Calculated properties

## L12 Au<sub>3</sub>Ni [Pm-3m, #221]
r²SCAN results
volume: 15.8 Å³/atom

## LaYV2O8 [I-4]
GGA-PBEsol results
volume: 12.4 Å³/atom

## Cd<sub>3</sub>Zn<sub>2</sub>Se<sub>2</sub>Te<sub>3</sub> [R3m, #160], +0.75% equibiaxial strain in (0001)
r2SCAN+D3(BJ) results
volume: 29.7 Å³/atom

## ZrGa<sub>2</sub>In [P4/mmm, #123]
MS-B86bl results
volume: 18.9 Å³/atom

## In<sub>6</sub>NP<sub>2</sub>As<sub>3</sub> [P3m1, #156], +1% equibiaxial strain in (0001)
N12 results
volume: 25.2 Å³/atom

## AuPbAsO<sub>4</sub> [P-1, #2]
GGA-PBEsol results
volume: 16.0 Å³/atom

## TaNb2Mo2Rh [I4mm], at 12 GPa
HSE results
volume: 15.6 Å³/atom

## LaRh<sub>2</sub>NiB [P4/mmm, #123]
HSE results
volume: 14.7 Å³/atom

## Cu<sub>7</sub>Ag [Fm-3m, #225]
HSE12s results
volume: 12.9 Å³/atom

## Ta<sub>4</sub>InGeN<sub>2</sub> [P-6m2, #187]
GGA-PBEsol results
volume: 14.4 Å³/atom

## WTi<sub>2</sub>Pt [P4/mmm, #123]
rev-vdW-DF2 results
volume: 15.5 Å³/atom

## KCuO [I4/mmm], -3% biaxial strain in the (001) plane
HSE results
volume: 19.2 Å³/atom
experiment: unstrained KCuO (I4/mmm): volume = 19.82 Å³/atom (diffraction)

## alpha-PbO2-type SnO<sub>2</sub>
GGA-PBEsol results
volume: 11.9 Å³/atom
experiment: SnO2 (P42/mnm): volume = 11.92 Å³/atom (diffraction)

## PtNiRh4La2B2 [#139]
PET-OMat-S (machine-learned potential) results
volume: 15.6 Å³/atom

## AgAlTe<sub>2</sub> [I-42d, #122]
GGA-PBEsol results
volume: 29.9 Å³/atom
experiment: volume = 29.31 Å³/atom (diffraction)

## Zn4Si3GeN8 [P1], at 1.5 GPa
PET-MAD-S 1.6 (machine-learned potential) results
volume: 10.5 Å³/atom

## BaMgPt<sub>2</sub>Zn [I-4m2, #119]
r²SCAN results
volume: 21.6 Å³/atom

## TiZrTa<sub>2</sub>Ge<sub>2</sub> [I4mm, #107]
r2SCAN+SOC results
volume: 17.9 Å³/atom

## Ti<sub>2</sub>Au [I4/mmm, #139]
AM05 results
volume: 16.5 Å³/atom

## MgZn<sub>3</sub>Hg<sub>2</sub>O<sub>6</sub> [Pm, #6]
HSE results
volume: 12.1 Å³/atom

## GeSiC<sub>2</sub> [P-4m2, #115], -1.2% equibiaxial strain in (001)
r²SCAN results
volume: 10.9 Å³/atom

## Hf<sub>2</sub>NbRh<sub>6</sub>Zn<sub>3</sub> [Immm, #71], uniaxial strain ∥ [010]: -0.75%
GGA-PBEsol results
volume: 14.7 Å³/atom

## SrCa<sub>2</sub>O<sub>3</sub> [P-3m1, #164]
SOGGA11 results
volume: 15.7 Å³/atom

## YAP (YAlO<sub>3</sub>), at a pressure of 3 GPa
BEEF-vdW results
volume: 10.3 Å³/atom
experiment: YAlO3 (P63/mmc) at ambient pressure: volume = 12.34 Å³/atom (diffraction)

## Mg2NbAg3 [P4/mmm]
HSE results
volume: 17.9 Å³/atom

## PdNiAuIn [Pmmm, #47], -3% equibiaxial strain in (001)
SevenNet-0 (machine-learned potential) results
remark: doubtful: it relaxed to a cell whose proportions differ from the given one's by over 8%
volume: 15.8 Å³/atom

## Mg3NSb [Pm-3m], +1.6% biaxial strain in the (001) plane
GGA-PBEsol results
volume: 16.7 Å³/atom

## Cs<sub>2</sub>K<sub>3</sub>NaH<sub>4</sub>F<sub>2</sub> [C2, #5], +1% equibiaxial strain in (001)
PET-OMAD-S (machine-learned potential) results
volume: 23.0 Å³/atom

## ZrPtS<sub>3</sub>Se [Cm, #8]
optB88-vdW results
volume: 22.3 Å³/atom

## LiZnP [F-43m]
r²SCAN results
volume: 15.5 Å³/atom
experiment: volume = 16.08 Å³/atom (diffraction)

## Mn2RuC6N6 [P-31m]
r²SCAN results
remark: not the ground state
volume: 14.2 Å³/atom

## ScAsSe3 [P21/m]
WC results
volume: 23.8 Å³/atom